Computed values

| formula | space group | case | method | remark | IP [eV] | lab value |
|---|---|---|---|---|---|---|
| HgZnO2 | P3m1 | (11-20)-oriented surface, 6.8 Å thick film | PBE | - | 6.18 | - |
| CaH2O2 | - | neutral oxygen vacancy in a sheet, periodic cell with 35 atoms | PBE | doubtful | 4.52 | - |
| orthorhombic magnesium germanium nitride | Pna2_1 | (100)-oriented surface, 11.0 Å thick film | AM05 | - | 4.59 | - |
| MgSnAs2 | - | (11-20)-oriented film, slab thickness of about 9 Å, indexed in the ordered cell, As atoms nearest the surface replaced with P | HSE06 | - | 5.59 | - |
| K2PtC2 | P-3m1 | (11-20) surface, 10.2 Å film | PBEsol | - | 2.34 | - |
| wurtzite indium phosphide | P6_3mc | (10-10)-oriented surface, 7.1 Å thick film | PBE+D3 | - | 5.07 | InP (F-43m): ionisation energy = 5.75 eV |
| Al4N3P | P3m1 | (11-20)-oriented surface, 8.2 Å thick film | LDA | - | 4.56 | - |
| Cd2MgSe3 | I-4m2 | (100)-oriented surface, 10.7 Å thick film | PBEsol | - | 5.84 | - |
| InAl2Sb3 | P3m1 | (11-20)-oriented surface, 4.5 Å thick film | PBE | - | 5.04 | - |
| cadmium chloride | Pnnm | (001)-oriented surface, 9.7 Å thick film | r2SCAN | - | 7.66 | - |
| sodium tetrathiostannate | P-42_1c | (001)-oriented surface, 3.5 Å thick film | HSE06@PBE | - | 6.39 | - |
| Mg3ZnO4 | P4/mmm | (110)-oriented surface, 4.3 Å thick film | HSE06 | - | 5.99 | - |
| 2H-tin disulfide | - | 2D form, number of layers: 5 | PBEsol+D3(BJ) | - | 6.58 | SnS2 (P-3m1): ionisation energy = 6.54 eV |
| yttrium niobate | P2_1 | (100)-oriented surface, 15.6 Å thick film | r2SCAN | - | 7.11 | - |
| 3R-MoS2 | R3m | sheet, 1 layer | LDA | - | 6.17 | MoS2 (2H monolayer, P63/mmc): ionisation energy = 6.02 eV (monolayer, UPS) |
| 6H-ZnS | P63mc | (10-10) surface, 4.4 Å film | HSE06@PBE | - | 5.71 | ZnS (phase not stated): ionisation energy = 7.5 eV (photothreshold) |